DFT results

With BEEF-vdW, we obtain for Sc4FeCo (P4/mmm) a volume of 18.9 Å³ per atom.
With EAM (force field), we obtain for Ag5Cu2 (I4/mmm) a volume of 15.8 Å³ per atom.
With HISS, we obtain for GaIn3P2Sb2 (Amm2) a volume of 28.1 Å³ per atom.
With r2SCAN, we obtain for Cs2PbF2Cl4 (I4/mmm) a volume of 29.9 Å³ per atom.
Calculations on Mn3Ge (Pm-3m) with PBEsol yield a volume of 11.6 Å³ per atom.
Calculations on Ti3CrC4 (R-3m) with SevenNet-0 (machine-learned potential) yield a volume of 9.7 Å³ per atom.
Calculations on Cd3PbS2Te2 (Pm) with LDA yield a volume of 27.8 Å³ per atom.
Calculations on NbWGe2Si2 (C2/m) (-0.8% biaxial strain in the (001) plane) with PBEsol yield a volume of 14.5 Å³ per atom.
Calculations on FeCo3 (Pmmn) (at 2.5 GPa) with PBEsol yield a volume of 10.1 Å³ per atom.
With PBEsol, we obtain for Mo5Sn (Cmmm) a volume of 16.0 Å³ per atom.
Calculations on B20 CrGe (P2_13) (at 3 GPa) with PBEsol yield a volume of 12.8 Å³ per atom.
Calculations on CdZn3Se3Te (Ima2) with PET-MAD-S 1.6+D3(BJ) (machine-learned potential) yield a volume of 25.2 Å³ per atom.
With r2SCAN+D4, we obtain for C22H18B2 (P2_1/c) a volume of 9.1 Å³ per atom. When it is measured, the volume is 9.31 Å³/atom (108 K, diffraction).
Calculations on MgCd2Zn3S6 (P3m1) (P3m1 order with 14% unlike pairs) with HSE06 yield a volume of 22.0 Å³ per atom.
With HSE03, we obtain for CrPt5 (Pm) a volume of 15.2 Å³ per atom.
With MS-PBEl, we obtain for Co2PdGeSi2 (P4/mmm) a volume of 12.2 Å³ per atom.
Calculations on alpha-quartz SiO2 with non-SCC DFTB (tight binding) yield a volume of 12.3 Å³ per atom. Measurements on it find a volume of 12.54 Å³/atom (diffraction).
With PBEsol, we obtain for Pt2AuCu2Pd3 (C2/m) (+2.4% uniaxial strain along [010]) a volume of 14.4 Å³ per atom.
Calculations on Sn2AsP (Amm2) with r2SCAN yield a volume of 23.8 Å³ per atom.
Calculations on AlBNP (P3m1) with PBEsol yield a volume of 11.3 Å³ per atom.
With PBEsol, we obtain for Ag7In3 (C2/m) a volume of 18.0 Å³ per atom.
Calculations on BaPdZn3 (Pm-3m) (at 2 GPa) with r2SCAN yield a volume of 22.7 Å³ per atom.
Calculations on Sn2Ge3Se5 (Immm) (+1.5% biaxial strain in the (001) plane) with r2SCAN yield a volume of 24.7 Å³ per atom.
Calculations on Co5Pt2PdNi2 (P4/mmm) with EAM (force field) yield a volume of 12.2 Å³ per atom.